In the lab, Al (Fm-3m) shows a volume of 16.41 Å³/atom (diffraction).
Q: What does EAM (force field) give for dhcp Al (space group P63/mmc, no. 194)?
A: The atomic volume is 16.7 A^3/atom.